Calculated properties

TiSSe, 2D form, using the SnSSe cell parameters by HSE06 (remark: doubtful) => ionization potential 6.34 eV
monoclinic Na2LaYO4 (C2/m, no. 12), uniaxial strain ε = -3% along [100] by r²SCAN => lattice constant a 10.85 Å, lattice constant b 3.522 Å, lattice constant c 6.191 Å, density 4.806 g/cm³, mean distance to the nearest neighbour 2.350 Å, shortest distance from La to its first shell of neighbours 2.409 Å
triclinic BaCa2V6O15 (P1, no. 1) by PBE+U => lattice constant a 3.849 Å, lattice constant b 8.498 Å, lattice constant c 9.472 Å
tetragonal ScAlN2 (P4/mmm, no. 123) by PBE (remark: doubtful) => lowest optical phonon at the zone centre (negative if imaginary) 137.3 cm⁻¹, mean electronic relative permittivity 9.293
cubic NaIn2CrF6 (Fm-3m, no. 225) by PBE+U => volume 15.8 Å³ per atom
rock salt ZnO by SCAN => volume 9.7 Å³ per atom [experiment: ZnO (P63mc): volume 11.90 Å³/atom (298 K, diffraction)]
tetragonal Fe2Co3Pd3 (P-4m2, no. 115) by RPBE => density of states within about 0.2 eV of the Fermi level 0.779 states/eV per atom, spin polarisation near the Fermi level -62.61 %, largest spin moment on one atom 3.109 μB
4H hexagonal Ag by r²SCAN => density of states within about 0.2 eV of the Fermi level 0.260 states/eV per atom, mean Fermi velocity 14.27 10⁵ m/s
trigonal NiBi2 (P31m, no. 157) by MACE-MPA-0 (machine-learned potential) => bulk modulus 44 GPa
tetragonal TiVO4 (I41md, no. 109) by r²SCAN => density of states within about 0.4 eV of the Fermi level 0.283 states/eV per atom, spin polarisation near the Fermi level 99.64 %, largest spin moment on one atom 1.036 μB
monoclinic Be5ZnO6 (Cm, no. 8) by SevenNet-0+D3(BJ) (machine-learned potential) => volume 7.6 Å³ per atom
monoclinic Ga4PAsSb2 (Cm, no. 8), under biaxial strain of +1.6% in the (001) plane, other dimensions fixed by PBEsol => computed band gap 0.00 eV
tetragonal Pb2GaNbO6 (P4/mmm, no. 123) by mBJ (remark: doubtful) => mean electron effective mass 0.54 electron masses
cubic BaSrHf2O6 (Fm-3m, no. 225) by LDA => shear modulus (Hill average) 110.6 GPa, Young's modulus (Hill average) 276.3 GPa, Poisson's ratio (Hill average) 0.249, longitudinal speed of sound in a polycrystal 6.358 km/s, transverse speed of sound in a polycrystal 3.674 km/s, elastic Debye temperature 506.9 K
cubic NdRh3C (Pm-3m, no. 221), (001) biaxial strain, ε = +1.5% by revPBE (remark: doubtful) => density of states within about 0.2 eV of the Fermi level 0.187 states/eV per atom
orthorhombic InGaSe2 (I222, no. 23) by PBE => density 5.352 g/cm³, mean distance to the nearest neighbour 2.701 Å, lattice constant a 6.607 Å, lattice constant b 7.978 Å, lattice constant c 8.063 Å, mean distance from the Se site to its 2 nearest neighbours 2.554 Å
rutile MgF2, (001) biaxial strain, ε = -3.6% by PBEsol => strain normal to the (001) plane 2.612 %
trigonal Ga2AlN2As (P3m1, no. 156), using the Ga2AlN2P cell parameters by PBEsol => density of states within about 0.4 eV of the Fermi level 0.113 states/eV per atom
rhombohedral In5Ga2PAs6 (R3m, no. 160) by PBEsol => formation energy -0.21 eV per atom
A-type La2O3, sheared by +2.25% between the [1-100] and [11-20] axes by LDA => computed smallest direct gap 3.840 eV [experiment: La2O3 (C-form, Ia-3): optical gap 5.6 eV (film, onset of strong absorption, UV absorption edge)]
trigonal W2Mo2SSe7 (P3m1, no. 156), (0001) biaxial strain, ε = -2.4% by PBE+D3(BJ) => computed smallest direct gap 1.115 eV
Sr2Cr3MnO8 (P21) by PBE+U => formation energy -2.37 eV per atom
orthorhombic Si3CGe2 (Imm2, no. 44) by PBEsol => volume 16.9 Å³ per atom
anti-Ruddlesden–Popper Ca4As2O (I4/mmm, no. 139), uniaxial strain ε = +2% along [001] by PBEsol => mean electron effective mass 0.26 electron masses
W3MoO12 (Pmm2) by PBEsol => longest distance from O to its first shell of neighbours 1.896 Å
orthorhombic Sb2O3 (Pccn, no. 56), (001) biaxial strain, ε = +4.5% by PBE => computed smallest direct gap 2.376 eV [experiment: unstrained Sb2O3 (orthorhombic, Pccn): optical gap 3.3 eV]
orthorhombic SnGeO4 (Pnc2, no. 30) by PET-MAD-S 1.6+D3(BJ) (machine-learned potential) => volume 10.4 Å³ per atom
FeCl2 (C2/m), +1.5% uniaxial strain along [010], other dimensions held by rev-vdW-DF2 (remark: not the ground state) => mean distance to the nearest neighbour 2.458 Å, shortest distance from Cl to its first shell of neighbours 2.458 Å, longest distance from Cl to its first shell of neighbours 2.462 Å
LaLuO3 (R-3c) by HSE06+D3(BJ)-ATM => computed band gap 5.75 eV [experiment: LaLuO3 (Pnma): optical gap 5.6 eV (at an unstated temperature, on a single crystal)]
In4Sb3P (P-43m) by PBEsol => density 5.527 g/cm³, mean distance to the nearest neighbour 2.682 Å, lattice constant a 6.358 Å, mean distance from the In site to its 4 nearest neighbours 2.756 Å
WMo3S8, sheet by GLLB-SC (remark: doubtful) => hole mass (harmonic mean over directions) 2.394 m_e
orthorhombic WMoS4 (Pmn21, no. 31) by LDA => volume 17.1 Å³ per atom